DFT results

NaClF6 in R-3, #148 | hybrid DFT (HSE06) | heat of formation: -0.99 eV/atom
Mg2CdZnTe4 in P-4m2, at 1.5 GPa | DFT (PBEsol) | ε(0): 9.4
Cs4TeSeS4 in Cm, #8 | DFT (PBEsol) (remark: doubtful) | ε(0): 9.3
In4PAsN2 in P-42m | SG4 | heat of formation: 0.13 eV/atom
Zr2NbC2N in P-3m1 | hybrid DFT (HSE06) (remark: doubtful: it includes the strain energy of another functional's geometry) | heat of formation: -1.24 eV/atom
indium monotelluride (InTe) in R-3m, #166, -2.4% equibiaxial strain in (0001), other strain components zero | PBE0 | calculated minimum direct band gap: 1.888 eV [expt.: unstrained InTe (tetragonal TlSe-type, I4/mcm): band gap = 0.4 eV (77 K, scanning tunnelling spectroscopy)]
Sc6AsP2Se3 in C2/m | DFT (PBEsol) | density of electronic states g(E) within roughly 0.4 eV on either side of the Fermi level: 0.386 states/eV per atom | shear modulus (VRH average): 61.99 GPa | polycrystalline Young's modulus (Hill): 153.5 GPa | highest zone-center phonon frequency of the computed cell: 312.9 1/cm | alloy formation enthalpy from the P4/mmm parent compounds Sc2AsSe and Sc2PSe: -1.187 meV atom⁻¹ | Poisson's ratio (Hill): 0.238
NaLiSc2Se4 in I-4, #82 | DFT (PBEsol) | V/N: 27.9 Å³ per atom